{"formula": "malayaite (SnCaSiO5)", "xc": "optB88-vdW", "a [angstrom]": 6.715, "lattice parameter b [angstrom]": 8.973, "cell length c [angstrom]": 7.185, "∠(a, c) [°]": 113.34, "experiment": "a = 6.668 Å (X-ray diffraction, on the paper's own axes)"}
{"formula": "CsCl-type AlPd", "xc": "GGA-PBE", "a [angstrom]": 3.076, "experiment": "a = 3.053 Å (B2, high-temperature phase, 560-700 C)"}
{"formula": "Sn2Ga2S5", "sg": "#33", "case": "on the r2SCAN structure", "xc": "HSE", "calculated band gap [eV]": 2.34, "experiment": "Sn2Ga2S5 (orthorhombic): band gap = 2.02 eV"}
{"formula": "AlB2-type ZrB2", "case": "on the r2SCAN structure", "xc": "RPA", "binding energy per atom relative to free atoms [eV/atom]": 6.77, "experiment": "cohesive energy = 484.15 kcal/mol (derived from formation enthalpy at 298 K)"}